Calculated properties

Ag$_3$PS$_4$ (space group Pmn2$_1$), -0.5% biaxial strain in the (100) plane / HSE06 hybrid DFT / calculated smallest direct gap: 2.336 eV [measured: unstrained Ag3PS4 (Pmn21): band gap 2.43 eV (powder, diffuse reflectance)]
LiSrP (space group P6$_3$/mmc) / DFT-LDA / V/N: 20.7 Å^3/atom
WTaRuNi (space group Pmmm), on the lattice of WMoRuNi / DFT (PBEsol) / net spin moment: 0.00 Bohr magnetons per atom
Sc$_2$SiGeSe$_6$ (space group R3), -4.5% biaxial strain in the (0001) plane / r2SCAN+D3(BJ) / E$_{strain}$: 41.21 meV atom⁻¹ / mean in-plane stress (negative in compression): -6.381 GPa
BaRh$_2$Sn (space group R$\bar{3}$m), +0.75% uniaxial strain along [0001] / TM / calculated energy gap: 0.00 eV
B$_3$As$_2$Sb (space group P3m1), -0.75% biaxial strain in the (10-10) plane / evGW0@r2SCAN / calculated energy gap: 1.24 eV
LuO$_3$ (space group Cmcm), +2% biaxial strain in the (001) plane / DFT (PBEsol) / D(E) averaged from about 0.2 eV below to about 0.2 eV above E$_F$: 1.142 states/eV per atom / E$_{strain}$: 3.820 meV atom⁻¹ / mean in-plane stress (negative in compression): 2.719 GPa
HfTiAg$_4$Al$_2$ (space group P$\bar{6}$m2) / HSE06 hybrid DFT (remark: doubtful: it includes the strain energy of another functional's geometry) / ΔE$_f$: 0.01 eV atom⁻¹